First-principles data

Ge3Si7C2 (space group P3m1), point defect V_Ge^0 (next to 4 Si), 48 atoms per supercell, pure elements as reference by DFT-r2SCAN → formation energy 1.84 eV
CaGa4O7 (space group C2/c), point defect Re_Ga (site 2 of 2), 1 in every 8 substituted by DFT-PBEsol → net μ_spin per cell 2 Bohr magnetons, max. atomic spin moment ms 0.935 Bohr magnetons
CsClF6(11-20) surface (space group R-3), d_slab = 11.8 Å by DFT-r2SCAN → surface energy γ 0.09 J/m²
HfTiSSe3 (space group P3m1) by r2SCAN+D3(BJ) → DOS within ~0.4 eV of EF 0.248 states/eV per atom
Sn6Si3Ge (space group Imm2) by DFT-PBEsol → bulk modulus K 54 GPa
La4RuCuAu2 (space group Pmm2) by vdW-DF-cx (remark: doubtful: it includes the strain energy of another functional's geometry) → E_mix (ref. La4RuCu3 and La4RuAu3, both Pmm2) 7.410 meV per atom
2H-tungsten(IV) sulfide (space group P63/mmc), point defect Se_S, 1 in every 16 substituted by rev-vdW-DF2 (remark: doubtful: it includes the strain energy of another functional's geometry) → substitution energy 0.65 eV
Cd7ZnS5Se3 (space group P3m1), point defect Cd_i^0, 48 atoms per supercell, pure elements as reference by DFT-HSE06 (remark: doubtful: it includes the strain energy of another functional's geometry) → formation energy 2.43 eV
Mg2Cd2STe3 (space group Cm), (010) surface, 11.1 Å film by TASK → ionization potential (IP) 5.92 eV
HgZn5Te6 (space group R3), point defect Br_Te (site 2 of 4), 1 in every 12 substituted by DFT-HSE06 (remark: doubtful: this method may have relaxed the cell to another structure than the given one) → substitution energy 1.42 eV
WMoSeTe3 (space group Pmn21) by SCAN (remark: doubtful) → mh* (harmonic average over directions) 1.743 mₑ
CrIr (space group Cmmm), (100) surface, 11.4 Å film by DFT-PBEsol → surface energy γ 3.29 J/m²
ZnVO3(1 0 0) surface (space group Pnma), d_slab = 10.2 Å by DFT-HSE06 → magnetic moment 0.20 μB/atom
Al4Se5S (space group Cm) by r2SCAN+D3(BJ) → V/N 22.2 Å³ per atom
D022 VPd3, point defect Ta_V, 1 in every 8 substituted by DFT-HSE06 (remark: doubtful) → net μ_spin per cell 14.19 Bohr magnetons
Ca3Mg7Zn2 (space group R-3m), point defect Au_Zn, 1 in every 8 substituted by DFT-r2SCAN → lattice constant a 6.116 Å, cell length c 28.22 Å, average distance from the impurity site to the 6 nearest atoms 2.752 Å, relative change in volume per atom 0.018 %
Hf2NbGa(1 1 0) surface (space group P4/mmm), d_slab = 12.1 Å by optB88-vdW (remark: doubtful: it includes the strain energy of another functional's geometry) → surface energy γ 1.92 J/m²
Co2B (dicobalt boride) (space group I4/mcm) by MS2 → DOS within ~0.4 eV of EF 0.569 states/eV per atom, spin polarisation near the Fermi level -38.50 %, max. atomic spin moment ms 1.332 Bohr magnetons; vs experimental value: ordered moment = 0.76 μB (tetragonal I4/mcm, for Co, magnetization)
HfTiTe4 (space group P2/m), two-dimensional (2D) nanosheet, 3-layer stack by r2SCAN+D3(BJ) → DOS within ~0.2 eV of EF 0.273 states/eV per atom
double perovskite Ba2CoReO6, point defect Tc_Re, 1 in every 4 substituted by r2SCAN+rVV10 (remark: not the ground state) → net μ_spin per cell 14 Bohr magnetons, max. atomic spin moment ms 2.702 Bohr magnetons
FePt2Au, (11-20) film, about 8 Å thick by DFT-HSE06 → work function φ 4.70 eV
InClBr2 (space group P1), point defect Te_Cl (site 2 of 2), 1 in every 8 substituted by DFT (LDA) (remark: doubtful: it includes the strain energy of another functional's geometry) → substitution energy 2.58 eV
YSc2In2N5 (space group C2/m) by DFT-r2SCAN → lattice constant a 5.684 Å, b lattice parameter 16.54 Å, cell length c 5.681 Å, density 6.309 g/cm³, mean nearest-neighbour (NN) spacing 2.276 Å, angle between the a and c axes of the conventional cell 109.4 degrees
Sc4PtNi2Au(11-20) surface (space group R-3m), d_slab = 11.4 Å by MVS → DOS within ~0.2 eV of EF 0.692 states/eV per atom
SnGeO4 (space group Pmmm) by DFT-HSE06 → calculated bandgap energy 2.80 eV
hexagonal hafnium diboride(11-20) surface, d_slab = 9.4 Å by DFT-PBEsol → DOS within ~0.2 eV of EF 0.475 states/eV per atom
KLi2F3 (space group I4/mmm), point defect V_Li^0, 54 atoms per supercell, pure elements as reference by DFT-PBEsol → formation energy 6.31 eV
double perovskite strontium aluminum niobate, point defect In_Sr, 1 in every 8 substituted by AM05 → net μ_spin per cell 1 Bohr magnetons, max. atomic spin moment ms 0.481 Bohr magnetons
cryolite-type sodium hexafluoroscandate(0 0 1) surface, d_slab = 12.2 Å by DFT-r2SCAN → ionization potential (IP) 7.92 eV
LaAg2O4 (space group C2/c), point defect Ag_La^0, 28 atoms per supercell, pure elements as reference by r2SCAN-L (remark: doubtful: it includes the strain energy of another functional's geometry) → formation energy 9.14 eV
Ti3Hf2C2N3 (space group Imm2) by DFT-r2SCAN → DOS within ~0.4 eV of EF 0.339 states/eV per atom
Mg2Cd3Zn3O8 (space group Pm), point defect V_O^0 (site 2 of 8), 32 atoms per supercell, pure elements as reference by r2SCAN+rVV10 → formation energy 3.66 eV